We ran r²SCAN on the (100) face of Zr₃InC (C2/m, monoclinic) (9.7 Å film) and found that its density of states within about 0.2 eV of the Fermi level is 0.715 states/eV per atom.

We ran optB88-vdW+U on SrB₂MnO₆ (R-3, rhombohedral) and found that its largest spin moment on one atom is 3.098 μB.

We ran PBEsol on a Ni substitutional on Pt (NiPt) in Ir₂Pt (I4/mmm, tetragonal) (1 in 9) and found that its substitution energy is 0.0 eV.

We ran HSE06 on ZrPdAg (P4/nmm, tetragonal) and found that its density of states within about 0.4 eV of the Fermi level is 0.468 states/eV per atom.

When the (100) face of LaHS₂ (P2₁/m, monoclinic) (15.6 Å film) is calculated with BLYP (remark: doubtful: it includes the strain energy of another functional's geometry), the surface energy is 0.3 J/m2.

We ran r²SCAN+D3(BJ)-ATM on a Zn substitutional on Tl (ZnTl) in Ra₂TlTaO₆ (Fm-3m, cubic) (1 in 4) and found that its net spin moment of the cell is 1 μB and its largest spin moment on one atom is 0.103 μB.

When the (100) face of MgTi₂Pt₂ (P4/mbm, tetragonal) (7.5 Å film) is calculated with HSE06, the work function is 4.2 eV.

When Ti2Ni (I4/mmm) is calculated with r²SCAN+rVV10, the density of states within about 0.2 eV of the Fermi level is 0.692 states/eV per atom and the mean Fermi velocity is 3.767 10⁵ m/s.

When the (11-20) face of Pb₂CdSnSe₄ (R3m, rhombohedral) (4.2 Å film) is calculated with SG4, the ionization energy is 4.8 eV.

We ran r²SCAN+D3(BJ) on ScBiO₃ (Pnma, orthorhombic) and found that its volume is 13 Å³/atom. Measurements on ScBiO3 (C2) find a volume of 13.73 Å³/atom (diffraction).

When a sheet of ZrSnPtS6 (Cm) (2 layers) is calculated with MS-B86bl, the electron affinity is 4.9 eV.

We ran LDA on the (100) surface of MgAg2GeSe4 (I-4) (11.9 Å film) and found that its ionization energy is 6.1 eV.

We ran PBEsol on a Pb substitutional on Bi (PbBi) (6-fold site) in MnBi₂Te₄ (P-1, triclinic) (1 in 8) (remark: not the ground state) and found that its lattice constant a is 4.267 Å, its lattice constant b is 7.300 Å, its lattice constant c is 14.48 Å, its mean distance from the doped site to its 6 nearest neighbours is 3.172 Å and its change in volume per atom is -0.751 %.

We ran PET-OMat-S (machine-learned potential) on a neutral Ti vacancy in Na2TiGeO5 (P4/nmm) (36-atom cell, from the pure elements) and found that its defect formation energy is 15.2 eV.

When Pb substituting for Ag in a sheet of Ag2HfCl6 (1 in 8) is calculated with LDA, the work function is 4.4 eV.

We ran QSGW on Ti₃SiO₈ (Immm, orthorhombic) and found that its calculated band gap is 4.0 eV.

We ran PBEsol on RuNi3InSi7 (Cmc21) (far pair) and found that its shortest distance between the two In atoms is 4.720 Å.

We ran MS1 on the (100) face of TiNi₄Cu₃ (I4/mmm, tetragonal) (9.1 Å film) and found that its work function is 4.5 eV.

We ran rVV10+SOC on a (0001) thin film of CoCu₄ (about 10 Å thick ({111} on the underlying cubic axes), with Ag for the outermost Cu) and found that its work function is 4.9 eV.

We ran PBEsol on Al substituting for Sn in MgPbSnS3 (P3m1) (1 in 4) and found that its substitution energy is -0.2 eV.

When a Sn substitutional on Ga (SnGa) (site 3 of 3) in InGa₄Al₃P₈ (Pm, monoclinic) (1 in 8) is calculated with r²SCAN+rVV10 (remark: doubtful), the substitution energy is 1.9 eV.

We ran PBEsol on NiCu₈Ga₆ (R-3, rhombohedral) and found that its density of states within about 0.4 eV of the Fermi level is 0.316 states/eV per atom.

When a Cl substitutional on F (ClF) in LaCrF₆ (Fm-3m, cubic) (1 in 24) is calculated with PBEsol, the calculated widest gap near the Fermi level is 1.974 eV and the calculated gap between filled and empty levels is 1.974 eV.

We ran PBEsol on Si2GeSn (I212121) and found that its calculated gap between filled and empty levels is 0.193 eV.